Simulation summary

compound	symmetry	observed	method	remark	result
rock-salt SrSe	Fm-3m	a = 6.23 Å (cF8)	LAK	-	cell parameter a 6.326 Å
Eu1 Pd2 Si2	I4/mmm	a = 4.24, c = 9.863 Å (300 K, powder X-ray diffraction)	r2SCAN+rVV10	-	cell parameter a 4.206 Å; c 9.931 Å
K2 O3 Si1	P2₁/c	-	B3LYP	it relaxed far from the starting structure	cell parameter a 6.305 Å; unit cell dimension b 13.374 Å; c 15.941 Å; unit-cell angle β 108.51 deg
eta-TiNi₃	-	a = 5.093, c = 8.32 Å (DO24)	revPBE	-	cell parameter a 5.140 Å; c 8.384 Å
Ti4Ni2O	Fd-3m	a = 11.3 Å (E9_3)	rVV10	-	cell parameter a 11.372 Å
As2 Zn3	P4₂/nmc	a = 8.32, c = 11.76 Å (Zn3P2 type)	revTPSS	-	cell parameter a 8.272 Å; c 11.639 Å
Cl4 Te1	C2/c	-	r2SCAN+D4	-	cell parameter a 16.936 Å; unit cell dimension b 10.508 Å; c 15.135 Å; unit-cell angle β 116.78 deg
Bi1 Eu1 O9 W2	Pnma	a = 32.295, b = 5.652, c = 3.985 Å (293 K, diffraction, on the paper's own axes)	r2SCAN0	-	cell parameter a 32.178 Å; unit cell dimension b 5.630 Å; c 3.984 Å
Ba1 Cu1 F1 S1	P4/nmm	a = 4.123, c = 9.033 Å	PBE+D3	-	cell parameter a 4.063 Å; c 9.009 Å
BaMnO3	P63mc	a = 5.7, c = 4.816 Å (powder X-ray diffraction)	revPBE	-	cell parameter a 5.825 Å; c 4.891 Å
Au2 Y1	I4/mmm	a = 3.691, c = 8.959 Å (MoSi2 type)	r2SCAN0	-	cell parameter a 3.714 Å; c 9.000 Å
SrC₂-I	-	a = 4.11 Å	revTPSS	-	cell parameter a 4.097 Å; c 6.811 Å
L21 Ni₂MnIn	-	a = 6.068 Å (L2_1)	r2SCAN meta-GGA	-	cell parameter a 6.031 Å
Cl2 Cr1	Pnnm	a = 6.621, b = 5.957, c = 3.48 Å (diffraction, on the paper's own axes)	optB88-vdW	-	cell parameter a 5.886 Å; unit cell dimension b 6.612 Å; c 3.430 Å
delafossite LaCuO2	R-3m	a = 3.83, c = 17.1 Å (diffraction)	RPBE	-	cell parameter a 3.896 Å; c 17.242 Å
Os2Si3	Pbcn	a = 11.094, b = 8.927, c = 5.551 Å (diffraction, on the paper's own axes)	HSE06 hybrid DFT	-	cell parameter a 11.129 Å; unit cell dimension b 8.937 Å; c 5.569 Å